| compound | space group | case | theory | remark | highest Γ-point phonon frequency [cm-1] | expt. |
|---|---|---|---|---|---|---|
| trigonal NiCuAl | P3m1, No. 156 | - | PBEsol | without LO-TO splitting | 346 | - |
| tetragonal Sr2TiNbO6 | P4/mmm, No. 123 | - | MACE-MPA-0 (machine-learned potential) | without LO-TO splitting | 562 | - |
| WMoS4 | Pm | - | PBE+D3(BJ) | without LO-TO splitting | 452 | - |
| hexagonal Sc2InAlO6 | P-6m2, No. 187 | - | SevenNet-l3i5+D3(BJ) (machine-learned potential) | without LO-TO splitting | 764 | - |
| rhombohedral NaKCl2 | R-3m, No. 166 | with the lattice vectors of NaAgCl2 | PBE | without LO-TO splitting | 218 | - |
| wurtzite MgO | - | - | PBEsol | without LO-TO splitting | 526 | MgO (rocksalt, Fm-3m): highest zone-centre phonon = 396.5 cm⁻¹ (single crystal, 295 K, infrared reflectance) |
| rhombohedral ZnSnO3 | R32, No. 155 | - | SevenNet-l3i5 (machine-learned potential) | without LO-TO splitting | 621 | - |
| trigonal CdBeSeTe | P3m1, No. 156 | - | PBE | without LO-TO splitting | 485 | - |
| Cs4SnGeCl12 | R-3m | - | PET-OMat-S (machine-learned potential) | without LO-TO splitting | 302 | - |
| TiS2 | P63/mmc | - | LDA | without LO-TO splitting | 397 | - |
| orthorhombic GaAl2NSb2 | Imm2, No. 44 | - | PET-OMAD-S (machine-learned potential) | without LO-TO splitting | 707 | - |
| monoclinic Bi4SbO4I | C2/m, No. 12 | - | SevenNet-0 (machine-learned potential) | without LO-TO splitting | 360 | - |